DFT results

crystal & symmetry & system & theory & remark & result & experimental value \\
\hline
TaSi$_5$CGe$_5$ & P3m1 & - & PET-OMAD-S (machine-learned potential) & - & wavenumber of the lowest-lying optical phonon at the Brillouin zone centre (negative if imaginary) 23.75 cm⁻¹ & - \\
V4Co5Sb5 & I-4 & - & PET-OMat-S (machine-learned potential) & - & wavenumber of the lowest-lying optical phonon at the Brillouin zone centre (negative if imaginary) 94.79 cm⁻¹ & - \\
Y$_4$CuZnGa$_2$ & R-3m & - & PET-OMat-S (machine-learned potential) & - & wavenumber of the lowest-lying optical phonon at the Brillouin zone centre (negative if imaginary) 57.22 cm⁻¹ & - \\
Mg$_6$TiO$_8$ & Fm-3m & - & PET-OMAD-S (machine-learned potential) & - & wavenumber of the lowest-lying optical phonon at the Brillouin zone centre (negative if imaginary) 193.2 cm⁻¹ & - \\
Li$_4$RuO$_4$ & I4/m & - & DFT (PBEsol) & - & wavenumber of the lowest-lying optical phonon at the Brillouin zone centre (negative if imaginary) 181.5 cm⁻¹ & - \\
C10H6Tl2F4N4 & C2/m & at 1 GPa & r2SCAN+D3(BJ) & - & wavenumber of the lowest-lying optical phonon at the Brillouin zone centre (negative if imaginary) 20.20 cm⁻¹ & - \\
AlYCu$_2$ & Fm-3m & - & PET-OMAD-S (machine-learned potential) & - & wavenumber of the lowest-lying optical phonon at the Brillouin zone centre (negative if imaginary) 106.8 cm⁻¹ & - \\
LaCoIr & Imma & 20 GPa & hybrid DFT (HSE06) & - & wavenumber of the lowest-lying optical phonon at the Brillouin zone centre (negative if imaginary) 68.84 cm⁻¹ & - \\
NaMgBiI$_6$ & P312 & - & DFT (PBEsol) & - & wavenumber of the lowest-lying optical phonon at the Brillouin zone centre (negative if imaginary) 23.21 cm⁻¹; mean electronic dielectric constant ε$_∞$ 5.170; orientationally averaged refractive index in the long-wavelength limit 2.274; linear birefringence (e-ray index minus o-ray index) -0.178 & - \\
Mg$_2$Zn$_2$S$_3$Te & Pmmm & - & PET-OMat-S (machine-learned potential) & - & wavenumber of the lowest-lying optical phonon at the Brillouin zone centre (negative if imaginary) -123.1 cm⁻¹ & - \\
Cu$_8$Si & I4/mmm & - & GFN1-xTB (tight binding) & - & wavenumber of the lowest-lying optical phonon at the Brillouin zone centre (negative if imaginary) 76.15 cm⁻¹ & - \\
LuTaS$_4$ & P2/m & - & rVV10 & - & wavenumber of the lowest-lying optical phonon at the Brillouin zone centre (negative if imaginary) -124.9 cm⁻¹ & - \\
VIrRhCo & Pmmm & - & hybrid DFT (HSE06) & - & wavenumber of the lowest-lying optical phonon at the Brillouin zone centre (negative if imaginary) 132.6 cm⁻¹ & - \\
Mg5Pd4Pt & P4/mmm & - & MACE-MPA-0 (machine-learned potential) & doubtful: it relaxed to a cell whose proportions differ from the given one's by over 8% & wavenumber of the lowest-lying optical phonon at the Brillouin zone centre (negative if imaginary) 52.35 cm⁻¹ & - \\
Hf$_3$ZrO$_8$ & P-42m & - & DFT (PBEsol) & - & wavenumber of the lowest-lying optical phonon at the Brillouin zone centre (negative if imaginary) 82.97 cm⁻¹; mean electronic dielectric constant ε$_∞$ 5.251; orientationally averaged refractive index in the long-wavelength limit 2.292; linear birefringence (e-ray index minus o-ray index) -0.109 & - \\
InCoS$_2$ & R-3m & - & DFT (LDA) & - & wavenumber of the lowest-lying optical phonon at the Brillouin zone centre (negative if imaginary) 18.43 cm⁻¹ & - \\
Tl2MgFCl3 & Immm & - & DFT (PBEsol) & - & wavenumber of the lowest-lying optical phonon at the Brillouin zone centre (negative if imaginary) 28.48 cm⁻¹ & - \\
TiRhCoCu & F-43m & - & MACE-MPA-0 (machine-learned potential) & - & wavenumber of the lowest-lying optical phonon at the Brillouin zone centre (negative if imaginary) 181.4 cm⁻¹ & - \\
CaAgBi$_2$ & P4/nmm & - & DFT (PBEsol) & - & wavenumber of the lowest-lying optical phonon at the Brillouin zone centre (negative if imaginary) 29.35 cm⁻¹ & - \\
Na$_2$AlGaTe$_4$ & Pc & - & PET-OMat-S (machine-learned potential) & - & wavenumber of the lowest-lying optical phonon at the Brillouin zone centre (negative if imaginary) 25.56 cm⁻¹ & - \\
Sc2GaZn & Fm-3m & - & DFT (LDA) & - & wavenumber of the lowest-lying optical phonon at the Brillouin zone centre (negative if imaginary) 158.0 cm⁻¹ & - \\
Np & P4/nmm & +3% biaxial strain in (001), no Poisson relaxation & DFT (r2SCAN) & - & wavenumber of the lowest-lying optical phonon at the Brillouin zone centre (negative if imaginary) 59.94 cm⁻¹ & - \\
AuAg$_4$ & I4/m & - & DFT (LDA) & - & wavenumber of the lowest-lying optical phonon at the Brillouin zone centre (negative if imaginary) 105.5 cm⁻¹ & - \\
W6CoPtNi4 & Amm2 & - & PET-OMat-S (machine-learned potential) & - & wavenumber of the lowest-lying optical phonon at the Brillouin zone centre (negative if imaginary) 47.06 cm⁻¹ & - \\
InAlP$_2$ & P-4m2 & uniaxial strain ∥ [001]: +2% & DFT (PBEsol) & - & wavenumber of the lowest-lying optical phonon at the Brillouin zone centre (negative if imaginary) 97.53 cm⁻¹; mean electronic dielectric constant ε$_∞$ 9.596; orientationally averaged refractive index in the long-wavelength limit 3.098 & InAlP2 (alloy, F-43m): refractive index = 2.9251 (film, at 1735.21 nm, spectroscopic ellipsometry at 1.735 µm) \\
La$_3$AuO$_6$ & P2/m & - & DFT (PBEsol) & - & wavenumber of the lowest-lying optical phonon at the Brillouin zone centre (negative if imaginary) 57.70 cm⁻¹ & - \\
MnPtCu$_2$ & P4/mmm & - & PET-OMat-S (machine-learned potential) & - & wavenumber of the lowest-lying optical phonon at the Brillouin zone centre (negative if imaginary) 134.4 cm⁻¹ & - \\
BaLi$_4$As$_2$ & R-3m & - & PET-OMat-S (machine-learned potential) & - & wavenumber of the lowest-lying optical phonon at the Brillouin zone centre (negative if imaginary) 73.86 cm⁻¹ & - \\
Y$_2$Co$_5$As$_2$ & P4/mmm & - & PET-OMat-S (machine-learned potential) & - & wavenumber of the lowest-lying optical phonon at the Brillouin zone centre (negative if imaginary) 84.76 cm⁻¹ & - \\
C$_4$H$_{12}$Br$_4$CuN$_2$ & C2/c & - & SevenNet-0+D3(BJ) (machine-learned potential) & doubtful: it relaxed to a cell whose proportions differ from the given one's by over 8% & wavenumber of the lowest-lying optical phonon at the Brillouin zone centre (negative if imaginary) 23.41 cm⁻¹ & - \\
C31H16Br2N9 & P-1 & at 3 GPa & r2SCAN+D3(BJ) & - & wavenumber of the lowest-lying optical phonon at the Brillouin zone centre (negative if imaginary) 19.02 cm⁻¹ & - \\
PbGeBr$_4$ & C2/m & - & rVV10 & - & wavenumber of the lowest-lying optical phonon at the Brillouin zone centre (negative if imaginary) -39.37 cm⁻¹ & - \\